r2SCAN gives tetragonal Mn2B an average volume per atom of 9 A^3/atom. In the lab, it shows a volume of 9.29 Å³/atom (diffraction).

LDA gives trigonal Ca(OH)2 [P-3m1] an average volume per atom of 10 A^3/atom. Measurements on it find a volume of 10.84 Å³/atom (83 K, diffraction).

LDA gives rhombohedral Sn4As3 [R-3m] an average volume per atom of 24 A^3/atom. As measured, Sn4As3 (R-3m) has a volume of 24.76 Å³/atom (diffraction).

rVV10 predicts that spinel MnCr2S4 [Fd-3m] has an average volume per atom of 18 A^3/atom. In the lab, it shows a volume of 18.45 Å³/atom (diffraction).

r²SCAN+D4 gives perovskite DyFeO3 an average volume per atom of 11 A^3/atom. In the lab, it shows a volume of 11.31 Å³/atom (293 K, diffraction).

r²SCAN+D3 predicts that tetragonal Nb5Si3 [I4/mcm] has an average volume per atom of 16 A^3/atom. When it is measured, the volume is 15.91 Å³/atom (diffraction).

r2SCAN predicts that orthorhombic SbSBr [Pnma] has an average volume per atom of 28 A^3/atom. Measurements on SbSBr (Pnma) find a volume of 26.01 Å³/atom (diffraction).

B3LYP predicts that Heusler Ni2HfAl [Fm-3m] has an average volume per atom of 14 A^3/atom.

optB86b-vdW predicts that Heusler Ru2MnGa [Fm-3m] has an average volume per atom of 13 A^3/atom.

r²SCAN+D4 predicts that monoclinic LiCrGe2O6 [P21/c] has an average volume per atom of 11 A^3/atom. As measured, LiCrGe2O6 (P21/c) has a volume of 10.79 Å³/atom (295 K, diffraction).

SCAN gives monoclinic Ca5(BO3)3F [Cm] an average volume per atom of 12 A^3/atom. When it is measured, the volume is 12.59 Å³/atom (diffraction).

vdW-DF3-opt2 predicts that Heusler Rh2MnSn [Fm-3m] has an average volume per atom of 15 A^3/atom. As measured, it has a volume of 15.27 Å³/atom (diffraction).

r²SCAN0 predicts that orthorhombic MgIn2S4 [Imma] has an average volume per atom of 22 A^3/atom. Experiment gives MgIn2S4 (Fd-3m) a volume of 21.80 Å³/atom (diffraction).

r²SCAN+rVV10 gives hexagonal CrH [P63/mmc] an average volume per atom of 8 A^3/atom.

HSE06+D3 predicts that jalpaite (Ag3CuS2) has an average volume per atom of 17 A^3/atom. In the lab, it shows a volume of 18.41 Å³/atom (diffraction).

MS2 predicts that cubic Tm2CdS4 [Fd-3m] has an average volume per atom of 24 A^3/atom.

r²SCAN+rVV10, at 300 K with vibrations predicts that InP has an average volume per atom of 26 A^3/atom. In the lab, it shows a volume of 25.03 Å³/atom (diffraction).

PET-OMATPES (a learned potential that was trained on r²SCAN), at its own relaxed structure and not DFT's predicts that tetragonal Zr2Co [I4/mcm] has an average volume per atom of 18 A^3/atom. Measurements on it find a volume of 18.62 Å³/atom (diffraction).

r²SCAN0 predicts that monoclinic Ag2In2GeSe6 [Cc] has an average volume per atom of 27 A^3/atom. In the lab, it shows a volume of 25.76 Å³/atom (diffraction).

PBEsol predicts that tetragonal Li2EuGeS4 [I-42m] has an average volume per atom of 20 A^3/atom.

revPBE predicts that tetragonal KAg2PS4 [I-42m] has an average volume per atom of 25 A^3/atom. As measured, it has a volume of 22.56 Å³/atom (diffraction).

optB86b-vdW gives akimotoite (MgSiO3) an average volume per atom of 9 A^3/atom. Experiment gives MgSiO3 (R-3) a volume of 8.75 Å³/atom (diffraction).

r²SCAN+D4 predicts that Zn2PN3 [Cmc21] has an average volume per atom of 10 A^3/atom.

HSE06 predicts that cubic perovskite CaZrO3 has an average volume per atom of 14 A^3/atom. As measured, it has a volume of 12.99 Å³/atom (diffraction).

revTPSS gives rock-salt MnO [Fm-3m] an average volume per atom of 11 A^3/atom. As measured, it has a volume of 10.96 Å³/atom (diffraction).

PBEsol gives cattierite (CoS2) an average volume per atom of 13 A^3/atom. In experiments on it, the volume is 14.16 Å³/atom (295 K, diffraction).

LDA gives γ-TiAl [P4/mmm] an average volume per atom of 15 A^3/atom.

PBE predicts that cubic GaMo4S8 has an average volume per atom of 18 A^3/atom. In the lab, GaMo4S8 (F-43m) shows a volume of 17.77 Å³/atom (diffraction).

PET-OMat (a learned potential that was trained on PBE), at its own relaxed structure and not DFT's predicts that pyrite-type NiS2 has an average volume per atom of 15 A^3/atom. When it is measured, the volume is 15.32 Å³/atom (295 K, diffraction).

LDA predicts that cubic MnV2O4 has an average volume per atom of 10 A^3/atom. As measured, it has a volume of 11.04 Å³/atom (diffraction).

MACE-MPA-0 (a learned potential that was trained on PBE), at its own relaxed structure and not DFT's gives zabuyelite (Li2CO3) [C2/c] an average volume per atom of 10 A^3/atom. In experiments on it, the volume is 9.74 Å³/atom (diffraction).

HSE06 predicts that zhangpeishanite (BaClF) has an average volume per atom of 24 A^3/atom. Experiment gives BaClF (P4/nmm) a volume of 23.56 Å³/atom (diffraction).